CoNiCuSn2 (space group P3m1, #156), under biaxial strain of +2% in the (11-20) plane by CHGNet 0.3.0 (machine-learned potential) => E_strained − E_unstrained 3.496 meV atom⁻¹, average in-plane stress (tensile positive) 1.590 GPa
ZnCo2Ga (space group Fm-3m) by AM05 => Fermi-surface average of vF 3.505 10⁵ m/s
TiS2 (space group C2/m) by HSE12 => calculated band gap 1.02 eV; vs lab value: TiS2 (P-3m1): band gap = 0.3 eV (give or take 0.1, an indirect gap, at an unstated temperature, by angle-resolved photoemission, on a nearly stoichiometric sample)
calcium molybdate (space group P21/c, #14) by DFT-HSE06 (remark: without LO-TO splitting) => highest optical phonon frequency at Γ 1001 cm⁻¹; vs lab value: CaMoO4 (I41/a): highest zone-centre phonon = 877 cm⁻¹ (Raman spectroscopy)
La4Ag3Zn (space group P4/mmm, #123), at 8 GPa by rev-vdW-DF2 => volume 23.9 A^3/atom
ordered Mg0.5Cd0.25Zn0.25S (space group P-4m2, #115) by DFT-PBEsol => effective mass of electrons 0.20 m_0
Y3Cu2PdIn3 (space group P-62m, #189) by DFT-HSE06 => Debye characteristic temperature from elastic data 278.8 K
NaSrHgBi (space group F-43m, #216) by rev-vdW-DF2 => calculated band gap 0.37 eV
B2Al5As4Sb3 (space group R3m, #160) by DFT-HSE06 => ΔHf -0.11 eV per atom
ordered Mg0.2Cd0.4Hg0.4S (space group R3m, #160) by DFT (LDA) => direction-averaged hole mass mh (harmonic mean) 0.132 m_0
Na4BaBi2 (space group R-3m, #166) by PET-MAD-S 1.6 (machine-learned potential) => softest optical mode frequency at q = 0 (negative if unstable) 39.59 cm⁻¹
CsClF6 (space group R-3, #148) by DFT-HSE06 => calculated band gap 4.59 eV
AgAuZnCl4 (space group I-4, #82) by DFT-r2SCAN => direction-averaged hole mass mh (harmonic mean) 1.489 m_0, Γ-point frequency of the computational cell's topmost phonon branch 281.9 cm⁻¹
SrZnGa2Sn (space group Imm2, #44) by DFT-PBEsol => ρ(300 K) 27.8 micro-ohm cm
ordered Ga0.4Al0.6P0.6Sb0.4 (space group R3m, #160) by SevenNet-l3i5 (machine-learned potential) => softest optical mode frequency at q = 0 (negative if unstable) 43.25 cm⁻¹
silver niobate (space group P4mm, #99) by DFT-r2SCAN => ΔHf -2.11 eV per atom
ordered AlAs0.2Sb0.8 (space group I-4m2, #119) by DFT-PBEsol => volume 27.8 A^3/atom
Ra3SrCa2Se3Te3 (space group Cm, #8) by DFT-r2SCAN => ΔHf -2.08 eV per atom
MgLuAlO4 (space group Imma, #74) by r²SCAN+D3(BJ) => ΔHf -3.29 eV per atom
HfTiVN3 (space group P3m1, #156) by DFT-r2SCAN => ΔHf -1.63 eV per atom
ordered In0.5Al0.5N (space group I-42d, #122), uniaxial strain ∥ [001]: -1% by revPBE0 => calculated band gap 3.23 eV; vs lab value: In0.5Al0.5N (alloy, wurtzite, P63mc): optical gap = 2.56 eV (film, sputtered on sapphire, degenerate n-type 10^20-10^21 cm-3, Burstein-Moss shifted)
CsCl-type PdLi (space group Pm-3m) by MS2 => electronic DOS in a window of about ±0.2 eV centered on the Fermi energy 0.381 states/eV per atom, Fermi-surface average of vF 7.416 10⁵ m/s
zinc-blende ZnS (space group F-43m, #216) by r²SCAN+D4 => volume 19.3 A^3/atom; vs lab value: volume = 20.51 Å³/atom (diffraction)
Nb2Si3C5 (space group P3m1) by MACE-MPA-0 (machine-learned potential) => Voigt–Reuss–Hill shear modulus 70.86 GPa, VRH Young's modulus 185.1 GPa, second-order elastic constant C11 279.2 GPa, second-order elastic constant C12 110.1 GPa, second-order elastic constant C13 109.2 GPa, second-order elastic constant C33 225.6 GPa
Ca3Ag2Zn2P4 (space group P-3m1, #164) by DFT-HSE06 => bulk modulus B0 68 GPa
V4AlZn5 (space group P1, #1) by WC => electronic DOS in a window of about ±0.4 eV centered on the Fermi energy 0.636 states/eV per atom
Cs2SnSe3 (space group Cmcm, #63) by DFT (LDA) (remark: doubtful: it includes the strain energy of another functional's geometry) => ΔHf -0.87 eV per atom
ZrPt2S6 (space group C2/m, #12) by rVV10 => softest optical mode frequency at q = 0 (negative if unstable) -50.39 cm⁻¹
K2MgZnSTe2 (space group Cm) by DFT-PBEsol => ΔHf -0.96 eV per atom
Mn2Nb5 (space group R-3m, #166) by DFT-r2SCAN => softest optical mode frequency at q = 0 (negative if unstable) 143.4 cm⁻¹
ordered Ga0.4Sc0.4Al0.2N (space group R3m, #160), at 3 GPa by DFT-HSE06 => calculated minimum vertical band gap 2.554 eV
NbAsP (space group C2/m, #12), applied [001]–[010] shear of +3.6% by AM05 => E_strained − E_unstrained 7.412 meV atom⁻¹, τ_shear 3.940 GPa